DFT results

Compound	Symmetry	System	Functional	Remark	Result	lab value
Sb2S3	Pnma	-	r2SCAN+D3(BJ)	-	mean atomic volume 25 Å3/atom	volume = 24.16 Å³/atom (diffraction)
hexagonal close-packed silver	-	biaxially strained by -1.5% in the (0001) plane	DFT (PBEsol)	-	unit-cell parameter a 2.828 angstrom; lattice parameter c 4.738 angstrom; calculated density 10.92 g/cc; nearest-neighbor distance averaged over all atoms 2.828 angstrom; minimum distance from Ag to its nearest neighbors 2.828 angstrom; longest Ag bond length in the first coordination shell 2.877 angstrom	unstrained Ag (Fm-3m): density = 10.5 g/cm³ (bulk); unstrained Ag (P63/mmc): a = 2.93, c = 4.79 Å (diffraction)
rutile germania	#136	-	DFT (PBEsol)	-	lowest optical phonon frequency at Γ (imaginary shown as negative) 150.7 cm-1; average ε$_∞$ 4.401; n$_{avg}$ (long-wavelength limit, mean over directions) 2.098	electronic permittivity = 4.1 (in the basal plane), refractive index = 2.016 (crystalline, 6-coordinated Ge, at 589 nm, mean over crystal directions if anisotropic)
ordered Cd$_{0.5}$Zn$_{0.5}$S	#115	fixed CdZnSe$_2$ cell	DFT (PBE)	-	nearest-neighbor distance averaged over all atoms 2.545 angstrom; ⟨d⟩ from the S site to its 4 NNs 2.587 angstrom	-
Ba$_2$ZnO$_3$	#15	-	DFT (PBE)	-	CBM effective mass 0.35 mₑ	-
ZrSi$_7$C$_8$	#6	-	DFT (PBEsol)	-	mean atomic volume 11 Å3/atom	-
ordered PbHf$_{0.5}$Ti$_{0.5}$O$_3$	#160	-	DFT (PBEsol)	-	calculated density 9.335 g/cc; nearest-neighbor distance averaged over all atoms 2.061 angstrom; unit-cell parameter a 5.680 angstrom; lattice parameter c 14.07 angstrom; d$_{min}$(Pb–any atom) 2.477 angstrom	-
ordered Ge$_{0.2}$Sn$_{0.8}$S	#139	-	SevenNet-l3i5 (machine-learned potential)	-	formation energy from the elements -0.4 eV atom⁻¹	-
magnesium chromite (MgCr$_2$O$_4$)	#227	-	DFT (PBEsol)	not the ground state	maximum atom-resolved spin moment 2.716 μB	ordered moment = 2.63 μB (for Cr, 4.2 K)
NaFeF3	Cmcm	spins alternating (001) planes	PBE0	-	calculated band-gap energy 4.4 eV	-
willemite-II silicon nitride	-	biaxially strained by +2% in the (001) plane	r2SCAN+rVV10	-	total energy per atom referenced to zero strain 9.532 meV per atom; mean in-plane normal stress in the tension-positive convention 8.043 GPa	-
Ca2ZnN2	I4/mmm	+0.8% biaxial strain in the (001) plane	DFT (PBE)	-	calculated band-gap energy 0.8 eV	unstrained Ca2ZnN2 (crystalline Ca2ZnN2, I4/mmm): band gap = 1.6 eV (powder)